Computed values

Hf4Si3Ge in P2/m
functional: PET-OMat-S (machine-learned potential)
remark: without LO-TO splitting
highest optical phonon frequency at Γ: 354 cm-1

GaP in P63mc, at 10 GPa
functional: r2SCAN+D4
remark: without LO-TO splitting
highest optical phonon frequency at Γ: 427 cm-1
measured: GaP (zinc blende, F-43m) at ambient pressure: highest zone-centre phonon 367 cm⁻¹ (Raman spectroscopy)

rhombohedral ordered CdSe0.5Te0.5 in R3m, No. 160, +1% equibiaxial strain in (0001)
functional: r2SCAN+rVV10
remark: without LO-TO splitting
highest optical phonon frequency at Γ: 176 cm-1

hexagonal-diamond germanium in P6_3/mmc, No. 194, at 3 GPa
functional: PET-MAD-S 1.6 (machine-learned potential)
remark: without LO-TO splitting
highest optical phonon frequency at Γ: 306 cm-1
measured: Ge (4-layer polytype, P63/mmc) at ambient pressure: highest zone-centre phonon 299 cm⁻¹ (powder, Raman)

tetragonal Sr3ZrTi2O9 in P4/mmm, No. 123
functional: MACE-MPA-0 (machine-learned potential)
remark: without LO-TO splitting
highest optical phonon frequency at Γ: 801 cm-1

orthorhombic PbSnSTe in Pmmn, No. 59, +2.4% [001] uniaxial strain
functional: PET-OMat-S (machine-learned potential)
remark: without LO-TO splitting
highest optical phonon frequency at Γ: 157 cm-1

YSc2N3 in P-3m1, +2% uniaxial strain along [0001]
functional: r2SCAN meta-GGA
remark: without LO-TO splitting
highest optical phonon frequency at Γ: 626 cm-1

cubic cadmium(II) selenide in F-43m, No. 216, +2% equibiaxial strain in (001)
functional: MACE-MPA-0 (machine-learned potential)
remark: without LO-TO splitting
highest optical phonon frequency at Γ: 145 cm-1
measured: unstrained CdSe (zincblende, F-43m): zone-centre TO phonon 169 cm⁻¹ (300 K)

tetragonal ordered CsBr0.5I0.5 in P4/mmm, No. 123
functional: PET-MAD-S 1.6+D3(BJ) (machine-learned potential)
remark: without LO-TO splitting
highest optical phonon frequency at Γ: 85 cm-1

monoclinic AlGaNAs in Pc, No. 7
functional: PET-MAD-S 1.6 (machine-learned potential)
remark: without LO-TO splitting
highest optical phonon frequency at Γ: 783 cm-1

RuNi3Ge2Si2 in Pm
functional: PET-OMat-S (machine-learned potential)
remark: without LO-TO splitting
highest optical phonon frequency at Γ: 378 cm-1

monoclinic Y3AlO6 in Cm, No. 8
functional: MACE-MPA-0+D3(BJ) (machine-learned potential)
remark: without LO-TO splitting
highest optical phonon frequency at Γ: 755 cm-1

orthorhombic TaSbO5 in Pmma, No. 51
functional: DFT (PBEsol)
remark: without LO-TO splitting
highest optical phonon frequency at Γ: 960 cm-1

L12 TaCo3
functional: DFT (PBE)
remark: without LO-TO splitting
highest optical phonon frequency at Γ: 256 cm-1

tetragonal RuSn2 in P4_2/mnm, No. 136
functional: r2SCAN meta-GGA
remark: without LO-TO splitting
highest optical phonon frequency at Γ: 256 cm-1

ordered MoTe1.5S0.5, free-standing 2D crystal, under an in-plane biaxial strain of +4.8%
functional: DFT-LDA
remark: without LO-TO splitting
highest optical phonon frequency at Γ: 364 cm-1

beta-trilithium nitride
functional: MACE-MPA-0 (machine-learned potential)
remark: without LO-TO splitting
highest optical phonon frequency at Γ: 596 cm-1

Cs2LiSbBr6 in Amm2
functional: PET-MAD-S 1.6 (machine-learned potential)
remark: without LO-TO splitting
highest optical phonon frequency at Γ: 207 cm-1

hexagonal osmium in P6_3/mmc, No. 194
functional: DFT-LDA
remark: without LO-TO splitting
highest optical phonon frequency at Γ: 225 cm-1

Pb2BiTaS6 in C2/m
functional: PET-OMat-S (machine-learned potential)
remark: without LO-TO splitting
highest optical phonon frequency at Γ: 380 cm-1

NiSi2 in Fm-3m, +3.6% shear strain between [001] and [110]
functional: GFN1-xTB (tight binding)
remark: without LO-TO splitting
highest optical phonon frequency at Γ: 204 cm-1

rhombohedral ordered AlP0.5As0.5 in R3m, No. 160
functional: r2SCAN meta-GGA
remark: without LO-TO splitting
highest optical phonon frequency at Γ: 421 cm-1

cubic SrWO3 in Pm-3m, No. 221, fixed BaWO3 cell
functional: r2SCAN meta-GGA
remark: without LO-TO splitting
highest optical phonon frequency at Γ: 589 cm-1

α-Sn in Fd-3m
functional: RPBE
remark: without LO-TO splitting
highest optical phonon frequency at Γ: 171 cm-1
measured: Sn (diamond cubic (alpha-Sn), Fd-3m): highest zone-centre phonon 198 cm⁻¹ (film, 300 K, Raman spectroscopy)

tetragonal BiGaAl2Sb4 in P-4m2, No. 115
functional: DFT (PBE)
remark: without LO-TO splitting
highest optical phonon frequency at Γ: 302 cm-1

Bi3Sb3Se4Te5 in Cm
functional: PET-OMat-S+D3(BJ) (machine-learned potential)
remark: without LO-TO splitting
highest optical phonon frequency at Γ: 171 cm-1

cubic RuNi in Pm-3m, No. 221
functional: DFT (PBE)
remark: without LO-TO splitting
highest optical phonon frequency at Γ: 225 cm-1

zinc-blende ZnTe
functional: Stillinger-Weber (force field)
remark: without LO-TO splitting
highest optical phonon frequency at Γ: 280 cm-1
measured: highest zone-centre phonon 176.8 cm⁻¹ (inelastic neutron scattering at room temperature)

NaTl-type LiGa
functional: r2SCAN meta-GGA
remark: without LO-TO splitting
highest optical phonon frequency at Γ: 360 cm-1

B1 sodium fluoride
functional: PBE+SOC
remark: without LO-TO splitting
highest optical phonon frequency at Γ: 236 cm-1
measured: highest zone-centre phonon 250.5 cm⁻¹

hcp scandium in P6_3/mmc, No. 194, +2.25% (10-10) biaxial strain, out-of-plane dimension fixed
functional: DFT (PBEsol)
remark: without LO-TO splitting
highest optical phonon frequency at Γ: 214 cm-1
measured: unstrained Sc (P63/mmc): highest zone-centre phonon 230.5 cm⁻¹ (inelastic neutron scattering)

3C-carborundum, +3% [110] uniaxial strain
functional: DFT (PBEsol)
remark: without LO-TO splitting
highest optical phonon frequency at Γ: 787 cm-1
measured: unstrained SiC (3C (zinc blende), F-43m): highest zone-centre phonon 797.5 cm⁻¹ (292 K, FTIR reflectance)